{"formula": "NaGaP", "sg": "C2/m", "xc": "r2SCAN+rVV10", "ρ_calc [g/cm3]": 3.25, "energy relative to the most stable decomposition products [meV atom⁻¹]": -4, "cohesive energy (E_coh) [eV per atom]": 3.06}
{"formula": "CoGa11Se30", "sg": "P1", "xc": "r2SCAN+rVV10", "remark": "the magnetic order is undecided", "magnetic moment per atom [μB/atom]": 0.0}
{"formula": "Hf2Zn", "sg": "I4/mmm", "case": "(100) surface", "xc": "DFT (r2SCAN)", "work function φ [eV]": 3.7}
{"formula": "ordered Hg0.5Cd0.5Se0.5S0.5", "sg": "Cc", "xc": "r2SCAN+rVV10", "formation energy [eV per atom]": -0.5}
{"formula": "Cu24Al7Pb", "sg": "Imm2", "xc": "DFT (r2SCAN)", "formation energy [eV per atom]": -0.1}
{"formula": "Cu2HgSiTe3Se", "sg": "Cm", "xc": "hybrid DFT (HSE06)", "calculated E_g [eV]": 0.7}
{"formula": "Ba7Sr8Ge(O2)16", "sg": "P1", "xc": "DFT (r2SCAN)", "formation energy [eV per atom]": -2.0}
{"formula": "(111)-oriented Pt5AuS8 surface", "sg": "F-43m", "xc": "DFT (r2SCAN)", "γ_surf [J/m^2]": 0.6}
{"formula": "Ce2Mg6Si3", "sg": "P-62m", "xc": "DFT (r2SCAN)", "average volume per atom [A^3/atom]": 23}
{"formula": "Ag2MgSiTe4", "sg": "I-4", "xc": "hybrid DFT (HSE06)", "calculated E_g [eV]": 1.8}
{"formula": "Mg5Pd6Si", "sg": "Cmmm", "xc": "DFT (r2SCAN)", "K_0 [GPa]": 110}
{"formula": "Ca2InN", "sg": "Cmcm", "measured": "volume = 22.16 Å³/atom (diffraction)", "xc": "DFT (PBEsol)", "average volume per atom [A^3/atom]": 21}
{"formula": "Nb4AlC3 MAX phase", "xc": "r2SCAN+rVV10", "average volume per atom [A^3/atom]": 13}
{"formula": "Pt15AgB16", "sg": "Cm", "xc": "DFT (LDA)", "formation energy [eV per atom]": -0.1}
{"formula": "AgMg2InS4", "sg": "Pmn21", "xc": "the study of doping limits (r2SCAN+rVV10, against HSE06's band edges)", "p-type dopability limit above the valence band edge [eV]": 1.09, "n-type doping limit below the conduction band minimum [eV]": 0.87, "larger of the doping-limit offsets E_C − E_lim(n) and E_lim(p) − E_V [eV]": 1.09}
{"formula": "MnHfBr6", "sg": "P-31c", "xc": "hybrid DFT (HSE06)", "calculated minimum vertical gap between the valence and conduction bands [eV]": 3.85}
{"formula": "Hf2ON2", "sg": "P1", "case": "interstitial O", "xc": "the study of a defect (r2SCAN, against HSE06's band edges)", "defect formation energy at mid-gap under the most favorable growth conditions [eV]": 1.84, "midgap interstitial formation energy E_form relative to the elemental phase [eV]": -2.43}
{"formula": "ordered Mg0.5Cd0.5S", "sg": "P-4m2", "case": "substitutional Ag impurity at the Cd site (Ag_Cd)", "xc": "r2SCAN, against HSE06's band edges", "defect acceptor level above the valence band edge [eV]": 1.40, "ionisation energy of the defect's deepest level with respect to the closer band edge [eV]": 1.40}
{"formula": "CdBe2Te3", "sg": "Fdd2", "xc": "hybrid DFT (HSE06)", "calculated E_g [eV]": 2.7}
{"formula": "CaMg2P2", "sg": "P-3m1", "case": "H interstitial (H_i)", "xc": "the study of a defect (r2SCAN, against HSE06's band edges)", "defect formation energy at mid-gap under the most favorable growth conditions [eV]": 1.69}
{"formula": "Hf6Cu7Zn16", "sg": "Fm-3m", "xc": "DFT (r2SCAN)", "average volume per atom [A^3/atom]": 15}
{"formula": "Cd4BeTe5", "sg": "I-4", "xc": "vdW-DF3-opt2", "formation energy [eV per atom]": -0.4}
{"formula": "(10-12)-oriented CaCuBi surface", "sg": "P63/mmc", "xc": "DFT (r2SCAN)", "work function φ [eV]": 3.5}
{"formula": "LuAl3SiC4", "sg": "P3m1", "xc": "hybrid DFT (HSE06)", "formation energy [eV per atom]": -0.3}